DFT results

According to HSE06, CsRbTe2 (Pmc21) (+2% biaxial strain in the (001) plane, other dimensions held) has an average nearest-neighbor distance of 3.291 Å, a shortest Rb nearest-neighbour distance of 3.698 Å and a maximum distance from Rb to its first-shell neighbors of 4.497 Å.

At the r2SCAN+SOC level, Ti5Pb (P2/m) shows a volume of 18.2 A^3/atom.

At the PBEsol level, YMnPb (P63/mmc) shows a net spin moment of 1.03 μB per atom.

In the lab, GaN (P63mc) shows a volume of 11.52 Å³/atom (diffraction). At the Tersoff (force field) level, zinc blende GaN (F-43m) shows a volume of 11.4 A^3/atom.

According to HSE06+D3, Sr2SI2 (P-3m1) has a calculated E_gap of 3.94 eV.

At the AM05 level, Ag9Li (P4/mmm) (remark: doubtful: it includes the strain energy of another functional's geometry) shows a heat of formation of -0.02 eV atom⁻¹.

According to LDA, Ba2Sb2S5 (P21/c) has a volume of 26.2 A^3/atom.

At the r2SCAN0 level, Be2Zn3SSe4 (R3m) (at 6 GPa) shows a volume of 18.5 A^3/atom.

At the PET-OMAD-S+D3(BJ) (machine-learned potential) level, HgF2 (Pnma) (+1% uniaxial strain along [100]) (remark: without LO-TO splitting) shows a top zone-centre optical mode of 376 cm^-1.

At the HSE06 level, La2H2Te2SeS (Pm) shows a heat of formation of -1.23 eV atom⁻¹.

According to r2SCAN, Sc2In2S (R-3m) (-1.5% uniaxial strain along [11-20]) has a volume of 22.4 A^3/atom.

According to PET-OMat-S (machine-learned potential), SrMg6Ga2 (P4/mmm) has a bulk modulus of 37 GPa.